Relaxed structures from a DFT study of interstitial P in LaAlO3 (R-3c)

They can include metastable forms and reference structures, such as a clean host or a free molecule. Learned potentials proposed many of the starting structures, and made any amorphous part.

A periodic cell (Al16La16O48P, charge +1), relaxed in r2SCAN with forces of up to 0.51 eV/Å left:
81
Lattice="-5.3688 3.0997 8.7405 -5.3688 -3.0997 -8.7405 0 -6.1993 8.7405" pbc="T T T"
La -5.431 -3.115 -5.409
O -5.296 -4.58 -3.354
O -4.089 -2.169 -3.266
O -6.776 -2.351 -3.223
Al -5.336 -3.07 -2.179
O -3.917 -3.798 -1.167
La -5.341 -6.178 -1.101
O -6.571 -3.966 -1.072
La -8.039 -1.507 -1.098
La -2.652 -1.546 -1.106
O -5.422 -1.568 -1.049
Al -7.978 -4.582 0.012
Al -5.291 -0.078 -0.012
O -5.452 -7.678 1.033
O -7.977 -3.013 1.01
O -2.631 -3.028 0.998
O -1.45 -0.632 1.035
O -4.115 -5.302 1.078
La -5.337 -3.094 1.083
O -6.796 -0.61 1.06
O -6.798 -5.403 1.18
O -9.531 -0.834 1.186
O -4.102 -0.785 1.173
Al -2.676 -1.535 2.147
Al -5.428 -6.124 2.197
Al -8.035 -1.572 2.185
O -3.918 -2.427 3.247
O -1.235 -2.256 3.185
O -6.602 -2.241 3.17
O -6.649 -7.052 3.292
O -4.029 -6.865 3.327
La -8.046 -4.612 3.268
O -5.45 -4.641 3.302
La -2.678 -4.63 3.263
O -9.28 -2.451 3.291
La -5.367 0.033 3.254
O -2.708 -0.022 3.325
O -8.128 -0.046 3.383
Al -5.355 -3.069 4.275
Al -8.048 -7.701 4.356
Al -2.661 -7.725 4.429
Al -10.702 -3.093 4.35
O -5.259 -1.428 5.309
La -5.322 -6.156 5.424
O -7.953 -6.12 5.413
O -2.559 -6.145 5.394
O -4.015 -3.933 5.407
O -6.761 -3.703 5.417
O -1.383 -3.728 5.415
La -2.574 -1.492 5.376
O -4.1 0.971 5.412
O -9.472 -3.911 5.51
La -8.033 -1.535 5.472
O -6.776 0.754 5.53
Al -2.598 -4.669 6.518
Al -8.078 -4.606 6.499
Al -5.343 0.096 6.514
La -4.91 -2.786 7.265
O -1.207 -5.378 7.523
O -3.85 -0.636 7.523
O -3.888 -5.541 7.64
O -6.544 -5.334 7.558
O -8.205 -3.073 7.607
O -6.585 -0.864 7.631
O -9.283 -5.534 7.679
O -2.597 -3.119 7.682
O -5.405 1.526 7.694
Al -0.035 -6.211 8.697
P -6.588 -3.994 8.709
Al -8.031 -1.527 8.727
O -5.259 -4.597 9.723
La -2.653 -4.606 9.796
O -4.085 -2.16 9.777
La -5.373 0 9.811
O -6.787 -2.242 9.993
La -8.503 -4.84 10.176
Al -5.344 -3.027 10.948
O -3.933 -3.817 11.895
O -6.623 -3.996 12.015
O -5.386 -1.576 12.084
La -5.344 -3.07 14.182

A periodic cell (Al16La16O48P, charge +1), relaxed in r2SCAN with forces of up to 0.31 eV/Å left:
81
Lattice="-5.3688 3.0997 8.7405 -5.3688 -3.0997 -8.7405 0 -6.1993 8.7405" pbc="T T T"
La -5.367 -3.09 -5.467
O -6.701 -2.377 -3.369
O -5.254 -4.608 -3.243
O -4.003 -2.232 -3.203
Al -5.389 -3.074 -2.176
La -2.659 -1.627 -1.16
La -5.365 -6.202 -1.103
O -6.71 -3.949 -1.117
La -8.058 -1.533 -1.094
O -5.562 -1.536 -1.112
O -4.018 -3.753 -1.018
Al -2.677 -4.641 0.028
Al -10.658 -0.013 -0.018
Al -5.421 -0.015 -0.019
O -6.685 -5.556 1.026
O -9.35 -0.859 0.995
O -4.044 -0.943 0.993
O -5.174 -7.754 1.099
O -7.881 -3.085 1.14
La -5.376 -3.083 1.112
O -2.516 -3.117 1.127
O -4.021 -5.31 1.16
O -1.263 -0.782 1.153
O -6.693 -0.674 1.16
P -7.861 -6.184 2.187
Al -5.242 -6.175 2.194
Al -2.687 -1.596 2.218
Al -8.041 -1.461 2.165
O -6.683 -7.047 3.186
O -4.04 -2.389 3.218
O -9.476 -2.242 3.237
O -2.838 0.017 3.247
O -8.207 0.072 3.245
O -5.534 -4.61 3.273
La -2.654 -4.628 3.282
La -5.349 0.052 3.275
O -4.031 -6.85 3.372
O -1.382 -2.21 3.381
O -6.706 -2.128 3.39
La -8.089 -4.118 3.641
Al -2.677 -7.711 4.355
Al -5.322 -3.054 4.391
Al -0.074 -3.03 4.404
Al -2.717 1.544 4.415
O -2.518 -6.183 5.446
O -4.025 -3.956 5.38
O -6.7 0.699 5.39
O -7.885 -6.158 5.475
La -5.379 -6.167 5.458
O -9.472 -3.873 5.536
O -1.372 -3.752 5.51
O -5.18 -1.53 5.491
La -2.691 -1.52 5.476
La -8.06 -1.429 5.538
O -3.999 0.86 5.547
O -6.692 -3.724 5.593
Al -2.686 -4.624 6.484
Al -8.042 -4.63 6.635
Al -5.34 0.018 6.556
O -4.055 -5.539 7.513
O -9.36 -5.51 7.599
O -1.265 -5.354 7.611
O -2.836 -3.093 7.629
O -6.715 -0.831 7.589
O -5.5 1.559 7.626
O -6.707 -5.308 7.734
O -8.202 -3.076 7.688
La -5.347 -3.074 7.688
O -4.011 -0.639 7.707
Al -2.719 -1.498 8.707
La -2.71 -5.149 9.468
O -5.207 -4.661 9.837
La -8.016 -4.624 9.842
O -6.71 -2.404 9.786
O -4.109 -2.147 9.816
La -5.356 0.014 9.838
Al -5.358 -3.075 10.931
O -6.721 -3.911 11.947
O -5.499 -1.486 12.034
O -4.115 -3.801 12.195
La -5.359 -3.071 14.21

A periodic cell (Al16La16O48P, charge +4, atomic moments summing to 0.8 μB), relaxed in r2SCAN with forces of up to 0.13 eV/Å left:
81
Lattice="-5.3688 3.0997 8.7405 -5.3688 -3.0997 -8.7405 0 -6.1993 8.7405" pbc="T T T"
La -5.364 -3.1 -5.457
O -6.62 -2.217 -3.509
O -5.38 -4.585 -3.264
O -3.932 -2.334 -3.159
Al -5.406 -3.062 -2.201
La -5.304 -6.235 -1.203
O -6.858 -3.794 -1.229
La -2.675 -1.579 -1.133
La -8.066 -1.507 -1.089
O -5.48 -1.539 -1.128
O -4.134 -3.896 -0.974
Al -5.392 -0.029 -0.024
O -6.506 -5.594 0.767
La -5.338 -3.028 1.038
O -9.303 -0.878 0.966
O -3.992 -0.866 0.966
O -5.077 -7.796 1.124
O -2.555 -3.085 1.094
O -7.882 -3.221 1.208
O -6.634 -0.778 1.173
O -1.278 -0.724 1.197
O -3.749 -5.397 1.271
Al -4.95 -6.332 2.099
P -7.252 -5.637 2.117
Al -2.723 -1.576 2.2
Al -8.039 -1.499 2.183
O -7.006 -7.019 2.809
O -5.878 -4.901 2.934
O -4.176 -2.433 3.149
O -8.16 0.083 3.225
La -2.582 -4.596 3.331
O -9.533 -2.184 3.259
La -5.398 0.028 3.298
O -2.884 -0.015 3.279
O -1.466 -2.275 3.374
O -4.166 -6.921 3.527
O -6.797 -2.196 3.465
La -8.304 -4.111 3.744
Al -2.685 -7.709 4.378
Al -0.137 -2.992 4.414
Al -2.806 1.559 4.4
Al -5.388 -2.958 4.453
O -4.07 -3.994 5.259
O -6.62 0.768 5.342
O -7.957 -6.122 5.409
La -2.695 -1.489 5.437
La -5.396 -6.179 5.527
O -2.561 -6.205 5.51
O -1.366 -3.817 5.517
O -5.211 -1.515 5.531
O -9.48 -3.764 5.6
O -6.679 -3.794 5.56
La -8.085 -1.37 5.555
O -3.911 0.781 5.675
Al -2.719 -4.622 6.518
Al -8.036 -4.646 6.646
Al -5.365 0.026 6.6
O -6.825 -0.741 7.527
O -9.416 -5.47 7.571
O -4.087 -5.45 7.559
La -5.4 -3.082 7.635
O -2.891 -3.033 7.565
O -5.513 1.582 7.644
O -6.744 -5.417 7.727
O -1.36 -5.325 7.734
O -8.077 -3.108 7.729
O -4.204 -0.748 7.91
Al -2.717 -1.472 8.593
Al -10.691 -6.196 8.746
Al -7.99 -1.53 8.763
La -2.796 -4.985 9.621
O -6.375 -2.249 9.714
La -7.908 -4.698 9.809
O -5.255 -4.651 9.853
La -5.419 0.098 9.859
O -3.413 -2.554 10.153
Al -5.354 -3.121 11.028
O -6.854 -3.795 11.899
O -5.393 -1.472 12.041
O -4.25 -3.917 12.257
La -5.412 -3.109 14.27

A periodic cell (Al16La16O48P, charge +1), relaxed in r2SCAN with forces of up to 0.67 eV/Å left:
81
Lattice="-5.3688 3.0997 8.7405 -5.3688 -3.0997 -8.7405 0 -6.1993 8.7405" pbc="T T T"
La -5.356 -3.084 -5.438
Al -8.05 -1.544 -4.347
O -5.215 -4.673 -3.269
O -6.709 -2.413 -3.34
O -4.117 -2.164 -3.314
Al -5.363 -3.079 -2.184
O -6.73 -3.901 -1.164
La -5.359 -6.143 -1.097
La -8.026 -1.526 -1.1
O -5.502 -1.477 -1.099
O -4.124 -3.796 -0.913
La -2.728 -1.021 -0.735
Al -2.722 -4.658 0.036
Al -8.05 -4.616 -0.023
O -6.709 -5.511 1.014
O -9.398 -0.865 0.993
O -5.192 -7.743 1.13
O -7.9 -3.096 1.081
La -5.368 -3.074 1.093
O -2.526 -3.07 1.112
O -6.748 -0.665 1.121
O -4.003 -5.356 1.162
O -4.113 -0.785 1.156
O -1.327 -0.64 1.208
Al -8.061 -1.526 2.104
Al -5.344 -6.184 2.179
Al -2.679 -1.532 2.258
O -9.435 -2.428 3.136
O -6.719 -7.02 3.222
La -8.036 -4.721 3.205
O -5.501 -4.634 3.236
O -3.995 -2.403 3.231
O -6.636 -2.247 3.234
O -8.208 0.015 3.236
O -4.019 -6.836 3.339
La -2.689 -4.637 3.264
La -5.368 -0.005 3.256
O -2.834 0.034 3.294
O -1.346 -2.204 3.364
Al -2.723 -7.699 4.329
Al -5.296 -3.115 4.345
Al -0.058 -3.118 4.342
La -8.084 -2.057 5.084
O -9.417 -4.049 5.351
O -3.987 -3.97 5.351
O -6.692 0.628 5.385
O -7.89 -6.228 5.503
La -5.36 -6.182 5.471
O -2.522 -6.197 5.515
O -6.639 -3.894 5.504
O -1.329 -3.789 5.516
O -5.185 -1.568 5.477
La -2.652 -1.525 5.463
O -4.027 0.873 5.513
Al -2.68 -4.564 6.527
P -7.867 0.019 6.549
Al -8.06 -4.696 6.579
Al -5.247 0.021 6.558
O -9.416 -5.473 7.587
O -4.111 -5.333 7.61
O -8.21 -3.072 7.593
La -5.376 -3.095 7.631
O -2.844 -3.021 7.594
O -6.688 -0.837 7.559
O -5.534 1.598 7.621
O -4.037 -0.647 7.742
O -6.756 -5.299 7.751
O -1.344 -5.226 7.755
Al -10.696 -6.154 8.754
Al -5.449 -6.132 8.765
O -6.704 -2.39 9.724
La -8.068 -4.617 9.836
La -5.389 0.03 9.822
O -5.261 -4.621 9.873
La -2.694 -4.537 9.897
O -4.01 -2.247 9.89
Al -5.396 -3.078 10.928
O -6.716 -3.946 11.991
O -5.563 -1.528 11.975
O -4.017 -3.748 12.085
La -5.379 -3.089 14.209

A periodic cell (Al16La16O48P, charge +3), relaxed in r2SCAN with forces of up to 0.12 eV/Å left:
81
Lattice="-5.3688 3.0997 8.7405 -5.3688 -3.0997 -8.7405 0 -6.1993 8.7405" pbc="T T T"
La -5.353 -3.09 -5.469
O -6.601 -2.212 -3.525
O -5.422 -4.624 -3.218
O -3.921 -2.397 -3.208
Al -5.395 -3.052 -2.207
La -5.34 -6.229 -1.152
O -6.824 -3.708 -1.18
La -2.672 -1.609 -1.154
O -5.427 -1.484 -1.195
La -8.06 -1.478 -1.106
O -4.122 -3.862 -0.972
Al -5.417 -0.035 -0.014
O -6.629 -5.53 0.919
O -3.988 -0.909 0.949
O -9.323 -0.851 0.976
O -5.175 -7.76 1.125
La -5.36 -3.066 1.098
O -2.565 -3.135 1.135
O -6.656 -0.873 1.107
O -3.86 -5.421 1.231
O -8.008 -3.243 1.226
O -1.274 -0.793 1.154
P -7.694 -5.716 2.096
Al -5.155 -6.217 2.172
Al -2.695 -1.605 2.203
Al -8.05 -1.478 2.166
O -7.017 -6.998 2.799
O -5.561 -4.656 3.216
O -4.099 -2.352 3.188
O -2.823 -0.001 3.235
O -8.112 0.12 3.171
La -2.633 -4.612 3.312
O -9.499 -2.131 3.301
La -5.389 0.005 3.3
O -1.424 -2.291 3.368
O -6.731 -2.134 3.433
O -4.203 -6.958 3.484
La -8.119 -3.98 3.819
Al -2.693 -7.714 4.365
Al -5.315 -3.058 4.393
Al -0.094 -3.028 4.407
O -3.978 -3.937 5.329
O -6.621 0.758 5.337
O -7.956 -6.13 5.44
La -2.684 -1.51 5.41
O -2.633 -6.247 5.542
La -5.368 -6.149 5.508
O -1.318 -3.926 5.456
O -5.216 -1.55 5.529
O -9.477 -3.78 5.623
O -6.621 -3.793 5.64
La -8.061 -1.382 5.582
O -3.896 0.752 5.624
Al -2.684 -4.622 6.513
Al -5.35 0.019 6.577
Al -8.044 -4.636 6.675
O -2.722 -2.979 7.495
O -9.421 -5.446 7.599
O -4.093 -5.367 7.598
La -5.361 -3.082 7.638
O -6.814 -0.726 7.551
O -5.464 1.587 7.61
O -1.36 -5.363 7.712
O -8.091 -3.081 7.718
O -6.767 -5.406 7.757
O -4.191 -0.767 7.868
Al -2.688 -1.442 8.553
Al -10.688 -6.199 8.739
Al -8.012 -1.541 8.776
La -2.76 -5.091 9.612
O -6.445 -2.298 9.71
La -7.988 -4.647 9.832
O -5.335 -4.746 9.924
O -3.64 -2.738 9.911
La -5.382 0.066 9.872
Al -5.37 -3.134 11.007
O -6.857 -3.735 11.951
O -5.313 -1.457 11.962
O -4.213 -3.906 12.218
Al -2.777 -4.633 13.122
La -5.388 -3.084 14.231

A periodic cell (Al16La16O48P, charge +3), relaxed in r2SCAN with forces of up to 0.37 eV/Å left:
81
Lattice="-5.3688 3.0997 8.7405 -5.3688 -3.0997 -8.7405 0 -6.1993 8.7405" pbc="T T T"
La -5.342 -3.105 -5.479
O -4.105 -2.213 -3.358
O -5.317 -4.611 -3.285
O -6.791 -2.318 -3.14
Al -5.391 -3.104 -2.255
La -2.354 -1.284 -1.374
La -5.384 -6.199 -1.084
O -3.842 -3.61 -1.119
La -8.105 -1.566 -1.078
O -6.593 -3.941 -0.997
O -5.096 -1.625 -1.012
P -4.191 -2.51 0.151
O -2.665 -2.895 0.785
O -3.971 -0.949 0.918
O -5.272 -7.673 0.989
O -4.131 -5.233 1.087
O -8.233 -3.081 1.067
O -6.713 -0.789 1.091
O -9.43 -0.742 1.145
O -1.364 -0.612 1.111
O -6.885 -5.572 1.197
La -5.988 -3.454 1.595
Al -5.352 -6.282 2.202
Al -8.131 -1.498 2.212
Al -2.647 -1.512 2.219
O -3.918 -6.93 3.169
O -4.025 -2.463 3.188
O -1.326 -2.349 3.172
O -6.603 -7.188 3.289
La -2.713 -4.66 3.292
O -9.412 -2.358 3.293
O -2.806 -0.057 3.322
O -8.091 -0.005 3.292
La -5.398 0.003 3.31
La -8.215 -4.702 3.392
O -6.798 -2.269 3.416
O -5.477 -4.781 3.461
Al -0.022 -3.081 4.372
Al -2.676 1.538 4.369
Al -5.361 -3.09 4.462
La -5.375 -6.195 5.443
O -7.986 -6.133 5.368
O -2.607 -6.132 5.368
O -1.396 -3.746 5.439
La -8.029 -1.553 5.448
O -5.26 -1.488 5.381
O -4.09 0.92 5.448
O -9.437 -3.892 5.502
O -4.053 -3.863 5.502
La -2.697 -1.549 5.462
O -6.744 0.731 5.476
O -6.733 -3.75 5.569
Al -2.673 -4.577 6.523
Al -5.328 -0.029 6.539
Al -8.042 -4.653 6.576
O -1.228 -5.367 7.548
O -3.922 -0.754 7.53
O -9.31 -5.55 7.625
O -6.645 -5.495 7.59
O -3.946 -5.463 7.628
La -5.339 -3.114 7.633
O -6.594 -0.954 7.633
O -8.156 -3.144 7.723
O -2.695 -3.118 7.674
O -5.367 1.502 7.708
Al -5.368 -6.159 8.729
Al -7.996 -1.629 8.729
Al -2.756 -1.587 8.696
Al -10.685 -6.163 8.755
La -8.047 -4.675 9.839
O -5.312 -4.674 9.807
La -2.673 -4.631 9.844
O -4.165 -2.259 9.755
La -5.348 -0.004 9.821
O -6.816 -2.314 9.941
Al -5.382 -3.112 10.911
O -3.934 -3.825 11.937
O -6.617 -3.984 12.019
O -5.385 -1.587 12.068
Al -8.053 -4.645 13.047
La -5.285 -3.06 14.139

A periodic cell (Al16La16O48P, charge +4, atomic moments summing to 0.8 μB), relaxed in r2SCAN with forces of up to 0.31 eV/Å left:
81
Lattice="-5.3688 3.0997 8.7405 -5.3688 -3.0997 -8.7405 0 -6.1993 8.7405" pbc="T T T"
La -5.517 -3.092 -5.454
O -5.239 -4.612 -3.318
O -6.653 -2.304 -3.282
O -4.03 -2.154 -3.1
Al -5.371 -3.058 -2.14
O -6.719 -3.964 -1.176
La -5.421 -6.188 -1.092
La -8.047 -1.553 -1.119
O -4.049 -3.785 -1.024
La -2.696 -1.517 -1.027
O -5.602 -1.528 -0.904
Al -8.02 -4.638 0.034
O -9.44 -1.013 0.883
O -6.674 -5.53 0.995
O -7.735 -3.089 1.112
La -5.297 -3.132 1.079
O -2.552 -3.14 1.071
O -4.009 -0.855 1.11
O -1.316 -0.798 1.074
O -5.252 -7.802 1.179
O -4.017 -5.357 1.156
O -6.884 -0.308 1.426
Al -8.269 -1.703 2.066
Al -2.576 -1.634 2.123
Al -5.39 -6.144 2.219
O -8.552 0.093 3.138
P -7.007 0.158 3.076
O -5.605 -4.452 3.208
O -9.43 -2.525 3.158
O -2.487 0.032 3.248
O -6.724 -6.921 3.264
La -8.064 -4.704 3.285
La -2.682 -4.611 3.277
O -3.953 -2.422 3.257
O -1.315 -2.328 3.299
O -6.86 -1.651 3.364
O -4.103 -6.708 3.464
La -4.659 -0.151 3.5
Al -7.949 -7.649 4.432
Al -2.902 -7.571 4.487
Al -5.268 -3.126 4.465
O -6.86 0.482 4.858
O -3.993 -4.044 5.401
O -9.394 -3.946 5.381
O -7.926 -6.155 5.501
O -2.369 -6.204 5.465
O -6.713 -3.721 5.481
La -8.143 -1.602 5.544
O -5.091 -1.587 5.527
La -5.421 -6.144 5.551
O -1.316 -3.773 5.556
La -2.529 -1.631 5.567
O -3.929 0.814 5.562
Al -8.055 -4.616 6.53
Al -2.654 -4.676 6.566
Al -5.268 -0.073 6.621
O -5.604 1.562 7.436
O -6.736 -0.818 7.499
O -3.999 -5.566 7.56
O -9.419 -5.471 7.589
O -8.219 -3.06 7.601
O -2.848 -3.09 7.646
O -6.705 -5.297 7.719
O -1.34 -5.31 7.748
La -5.336 -3.108 7.674
O -4.017 -0.659 7.815
Al -8.052 -1.53 8.71
Al -5.391 3.058 8.707
Al -5.32 -6.118 8.789
La -8.24 -4.487 9.597
O -6.686 -2.42 9.727
O -5.07 -4.58 9.753
La -2.606 -4.611 9.796
La -5.422 -0.093 9.818
O -3.968 -2.195 9.965
Al -5.316 -3.157 10.873
O -6.914 -4.33 11.697
O -4.034 -3.86 12.125
O -5.606 -1.723 12.063
Al -5.372 -0.044 13.094
La -5.294 -3.066 14.224

A periodic cell (Al16La16O48P, charge +4, atomic moments summing to 0.8 μB), relaxed in r2SCAN with forces of up to 0.44 eV/Å left:
81
Lattice="-5.3688 3.0997 8.7405 -5.3688 -3.0997 -8.7405 0 -6.1993 8.7405" pbc="T T T"
La -5.343 -3.099 -5.479
O -5.291 -4.61 -3.289
O -4.094 -2.196 -3.301
O -6.784 -2.315 -3.152
Al -5.413 -3.117 -2.271
La -2.301 -1.256 -1.419
La -5.393 -6.221 -1.094
O -3.883 -3.607 -1.059
La -8.118 -1.55 -1.097
O -6.602 -3.956 -1.02
O -5.146 -1.68 -0.947
P -4.103 -2.44 0.079
O -2.726 -2.926 0.821
O -4.018 -1.023 0.934
O -5.298 -7.681 1.006
O -4.125 -5.241 1.083
O -8.168 -3.082 1.069
O -6.729 -0.76 1.087
O -1.404 -0.635 1.077
O -6.872 -5.523 1.212
O -9.449 -0.76 1.155
La -5.899 -3.404 1.518
Al -5.358 -6.266 2.2
Al -8.123 -1.506 2.21
Al -2.633 -1.515 2.25
O -3.941 -6.931 3.19
O -4.001 -2.462 3.209
O -1.304 -2.338 3.167
O -6.618 -7.162 3.288
La -2.69 -4.669 3.305
O -9.388 -2.384 3.295
O -8.112 -0.014 3.305
La -5.406 0.018 3.325
O -2.804 -0.045 3.303
La -8.203 -4.702 3.386
O -5.484 -4.746 3.416
O -6.765 -2.285 3.363
Al -5.362 -3.095 4.447
Al -0.018 -3.082 4.372
Al -2.677 1.538 4.368
La -5.384 -6.175 5.423
O -8.005 -6.143 5.383
O -2.594 -6.126 5.363
O -1.411 -3.726 5.442
La -8.026 -1.567 5.428
O -5.276 -1.506 5.397
O -4.079 0.891 5.448
O -9.453 -3.901 5.513
O -4.072 -3.885 5.513
O -6.75 -3.756 5.539
La -2.705 -1.55 5.468
O -6.728 0.736 5.458
Al -2.681 -4.581 6.528
Al -5.327 -0.034 6.54
Al -8.043 -4.652 6.572
O -1.217 -5.362 7.536
O -6.637 -5.485 7.576
O -3.943 -5.522 7.641
La -5.342 -3.107 7.63
O -6.626 -0.91 7.645
O -3.939 -0.76 7.553
O -9.303 -5.534 7.651
O -8.15 -3.133 7.705
O -2.712 -3.134 7.692
O -5.348 1.511 7.697
Al -5.395 -6.135 8.731
Al -7.99 -1.655 8.738
Al -2.746 -1.587 8.705
Al -10.688 -6.162 8.761
La -8.062 -4.671 9.845
O -5.289 -4.675 9.809
La -2.665 -4.607 9.841
O -4.149 -2.253 9.777
La -5.322 -0.011 9.841
O -6.802 -2.317 9.93
Al -5.38 -3.113 10.912
O -6.637 -3.987 12.001
O -3.951 -3.833 11.953
O -5.401 -1.594 12.078
Al -8.059 -4.646 13.049
La -5.274 -3.059 14.13

A periodic cell (Al40La40O120P, charge -1), relaxed in r2SCAN:
201
Lattice="-2.6844 -4.6495 13.1107 8.0532 7.7492 8.7405 -13.4219 1.5498 4.3702" pbc="T T T"
O -1.317 2.208 3.216
La -5.342 0 3.267
O -2.823 0 3.286
La 0.003 -0.015 3.272
O 1.349 2.418 3.307
Al -2.665 1.548 4.371
Al -8.019 1.562 4.374
O -6.693 0.674 5.388
O -1.349 0.657 5.4
La -5.357 3.084 5.45
O -9.362 0.877 5.548
O -4.021 0.897 5.524
O 1.317 0.861 5.494
O -7.847 3.08 5.488
O -2.49 3.097 5.46
La 0.018 3.094 5.458
O 2.808 3.07 5.457
Al -5.352 0.026 6.547
Al 0.005 -0.011 6.546
Al 2.705 4.655 6.518
Al -10.721 -0.002 6.582
Al -2.663 4.645 6.556
O -1.324 -0.872 7.582
O -6.703 -0.842 7.573
La -8.043 1.544 7.628
O -10.907 1.559 7.639
O -5.546 1.585 7.625
La -2.666 1.552 7.641
O -0.142 1.555 7.615
O -9.38 3.772 7.594
O -3.998 3.762 7.577
O 1.409 3.767 7.603
O 4.124 3.988 7.628
O -4.012 -0.634 7.714
O -6.704 4.042 7.721
O -1.287 3.974 7.695
O -9.389 -0.618 7.755
La 5.353 6.242 7.761
Al -8.07 -1.515 8.74
Al -2.675 -1.526 8.729
Al -10.764 3.083 8.72
Al 0.038 3.085 8.727
Al -5.331 3.114 8.756
O -1.038 6.94 9.605
O -1.341 -2.455 9.728
O -4.008 2.154 9.741
O 1.346 2.179 9.744
O -13.255 -0.014 9.84
La -10.742 -0.007 9.842
O -7.891 0.022 9.827
La -5.371 0.016 9.831
O -2.472 -0.018 9.837
La 0.013 -0.015 9.822
O -9.43 2.186 9.78
La -2.579 4.633 9.822
O 0.221 4.611 9.849
La 2.718 4.652 9.814
O 4.062 6.922 9.794
O -4.031 -2.171 9.903
O -6.705 2.4 9.886
O -1.308 2.387 9.873
La -8.136 4.41 9.852
O -5.061 4.576 9.933
O 1.474 7.047 9.943
O 6.725 7.058 9.893
O -3.377 6.797 10.231
Al -5.405 -3.063 10.896
Al -8.044 1.504 10.938
Al -2.66 1.533 10.913
Al 0.073 6.207 10.905
Al 5.384 6.203 10.942
Al -5.068 6.115 11.051
O -0.204 -1.532 11.942
O 1.378 0.668 11.944
O -1.289 5.348 11.941
O 4.038 5.342 11.931
O -4.031 -3.837 12.022
O -10.906 -1.555 12.014
La -8.049 -1.555 12.019
O -5.519 -1.569 12.039
La -2.683 -1.55 12.016
O -9.37 0.642 11.959
O -3.992 0.647 11.959
La -10.748 3.083 12.022
O -8.207 3.061 12.021
La -5.332 3.094 12.041
O -2.816 3.084 12.003
La 0.016 3.093 11.987
O 2.522 3.116 11.962
O -0.115 7.771 12.007
O -12.05 0.888 12.071
O -6.682 0.852 12.072
O -1.315 0.882 12.067
O -6.517 5.197 12.128
O 1.378 5.545 12.084
O -5.42 7.695 12.066
La -2.607 7.776 12.105
O -3.962 5.459 12.273
Al -10.728 -0.015 13.107
Al -5.358 -0.013 13.112
Al -0.003 -0.021 13.076
Al -8.009 4.635 13.104
Al -2.63 4.629 13.139
Al 2.702 4.664 13.082
Al -5.34 9.268 13.098
O -9.397 -0.89 14.134
O -4.043 -0.895 14.147
La 2.676 1.573 14.115
O -1.324 3.748 14.094
O 4.056 3.799 14.067
O -7.867 -3.082 14.191
La -5.351 -3.093 14.203
O -2.545 -3.115 14.181
O -1.376 -0.691 14.224
O -10.545 1.538 14.191
La -8.034 1.538 14.198
O -5.184 1.53 14.209
La -2.679 1.539 14.189
O 0.168 1.522 14.182
O -6.756 3.712 14.219
O -9.417 3.993 14.206
O 1.335 3.993 14.213
O -7.893 6.197 14.209
La -5.351 6.175 14.207
La 0.035 6.211 14.186
O 2.878 6.216 14.198
La 5.388 6.19 14.204
O -4.003 8.43 14.171
O -12.081 -0.675 14.255
O -6.713 -0.67 14.26
O -3.993 3.924 14.321
O -2.444 6.177 14.269
Al -0.037 3.127 15.243
Al -13.415 -1.56 15.283
Al -2.691 -1.562 15.282
Al -8.04 -1.546 15.286
Al -10.72 3.097 15.258
Al -5.36 3.075 15.321
O 3.937 2.306 16.199
O -14.75 -2.403 16.331
O -9.364 -2.413 16.33
O -6.673 2.183 16.347
O -1.367 2.236 16.302
O -0.205 4.712 16.346
O -4.013 6.873 16.339
O -6.68 -2.22 16.442
La -10.733 -0.016 16.366
O -8.21 0.002 16.36
La -5.361 -0.001 16.392
O -2.856 -0.004 16.372
La -0.049 0.002 16.361
O -9.348 2.457 16.399
O 1.24 2.563 16.365
La -8.04 4.65 16.372
O -5.538 4.643 16.402
La -2.697 4.645 16.402
La 2.66 4.711 16.353
O 5.177 4.677 16.369
O -12.058 -2.2 16.475
O -4.033 2.417 16.484
O -6.705 7.067 16.468
Al 2.485 1.712 17.234
Al -8.049 1.542 17.439
Al -2.697 1.548 17.477
Al -5.362 6.192 17.49
O -12.137 0.538 18.396
O 2.694 3.302 18.4
O -6.736 0.642 18.51
O -1.408 0.642 18.521
O -9.442 0.868 18.545
O 1.18 0.938 18.481
O -4.022 5.321 18.492
O 1.295 5.429 18.535
La -13.433 -1.559 18.562
O -4.056 0.882 18.625
O -7.878 3.086 18.561
La -5.358 3.099 18.595
O -2.508 3.098 18.576
La 0.006 3.138 18.563
O -1.354 5.529 18.645
O -6.701 5.508 18.661
Al -10.779 0.019 19.62
Al -8.067 4.649 19.662
Al -2.69 4.651 19.663
O -11.113 1.681 20.451
La -8.06 1.49 20.592
O -4.053 3.804 20.646
La -2.641 1.551 20.72
O 1.335 3.796 20.683
O -5.52 1.545 20.763
O -0.114 1.546 20.756
O -1.348 3.956 20.838
La -5.37 6.151 20.772
O -6.72 3.964 20.883
Al -5.288 3.063 21.898
Al 0.021 3.109 21.857
O -8.124 2.481 22.661
P -9.705 2.152 22.937
La -2.654 4.624 22.94
La -8.135 4.775 22.941
O -5.15 4.636 22.957
